First-principles data

According to GGA-PBEsol, hexagonal Ta₃C₂N (space group P6₃/mmc) (compare: mixture) has a volume in PBEsol of 10.84 Å³ per atom and a formation energy in PBEsol of -0.889 eV per atom. At the GGA-PBEsol level, orthorhombic NbNiB (niobium nickel boride) (space group Cmcm) (compare: mixture) shows a volume in PBEsol of 10.93 Å³ per atom and a formation energy in PBEsol of -0.621 eV per atom. In experiments on NbNiB (Cmcm), the volume is 11.41 Å³/atom (diffraction). At the GGA-PBEsol level, rhombohedral Al₁₇Mo₄S₃₂ (aluminum molybdenum sulfide) (space group R3m) (compare: mixture) shows a volume in PBEsol of 17.94 Å³ per atom, a formation energy in PBEsol of -1.059 eV per atom and a largest moment on an atom in PBEsol of 0.14 μB. At the GGA-PBEsol level, tetragonal Ta₄MoC₅ (tantalum molybdenum carbide) (space group I4/m) (compare: mixture) shows a volume in PBEsol of 10.80 Å³ per atom and a formation energy in PBEsol of -0.524 eV per atom.